Cd2P3Cl (C2/c): calculated and measured properties

Band gap
- calculated, r2SCAN+rVV10: 1.46 eV
- calculated, G0W0 with spin-orbit coupling: 2.09 eV
- calculated, DFT-HSE06: 1.91 eV
- calculated, DFT-r2SCAN: 1.48 eV
- calculated, SCAN: 1.44 eV
- calculated, GLLB-SC: 2.06 eV
- calculated, an optimally tuned hybrid with spin-orbit coupling: 2.39 eV
- calculated, DFT-PBEsol: 1.08 eV
- calculated, PBEsol+D3(BJ): 1.06 eV
- calculated, PBE0@PBE: 2.59 eV
- calculated, DFT-PBE: 1.13 eV
- calculated, r2SCANh: 2.00 eV
- calculated, revPBE: 1.20 eV
- calculated, HSE06@PBE: 1.84 eV
- expt.: 1.87 eV (powder)